First-principles data

crystal  space group  case  method  calculated VBM–CBM gap [eV]  experiment
Sc3TeS2  P-3m1  -2.25% biaxial strain in the (0001) plane  rev-vdW-DF2  0.0  -
In5Ga3P4As4  Cm  -  B3LYP  1.3  -
Au2SiSe3  Cmc21  -  PBEsol  0.8  -
zinc gold antimonide (ZnAuSb)  P63mc, No. 186  biaxial ε∥ = +1.5%, (0001) plane  HSE06  0.0  -
ordered Zn0.875Hg0.125Se0.875Te0.125  P3m1, No. 156  lattice parameters set to Cd7HgSe7Te values  HSE06  0.7  -
AlBrI2  C2/m, No. 12  -  TPSSh  4.3  -
Ti-Ru-Ni-Al compound TiRu2Ni3Al4  P4mm, No. 99  -  r2SCAN  0.0  -
CsBiS2  R3m  -  B3PW91  2.3  CsBiS2 (β, CsSbS2 type, P21/c): band gap = 1.43 eV
rhodium nickel platinum germanide (Rh4Ni3PtGe4)  P-43m, No. 215  at 12 GPa  AM05  0.0  -
GeSn3S7Te  P3m1  on the lattice of HfSn3S7Te  rev-vdW-DF2  0.0  -
rosiaite-type nickel antimonate  P-31m, No. 162  -  HSE06  3.4  NiSb2O6 (tetragonal trirutile, P42/mnm): band gap = 3.2 eV (powder, nanostructure, UV-vis absorption)
potassium lithium iridium hydride (KLi2IrH6)  P-3m1, No. 164  -  DSH  5.2  -
wurtzite indium arsenide  -  ε_biax = +1.6% in the (10-10) plane, all other strains zero  HSE06  0.2  InAs (wurtzite, P63mc): band gap = 0.48 eV (nanostructure, 10 K, polarized photocurrent spectroscopy)
niobium vanadium oxide (NbVO5)  P4/nmm, No. 129  -  HSE06  3.0  -
Sn2SeTe  Pmn21  on the lattice of Ge2SeTe  HSEsol  0.0  -
Ca-Hg-Al-Cd compound Ca8Hg6AlCd  Cmmm, No. 65  -  BEEF-vdW  0.0  -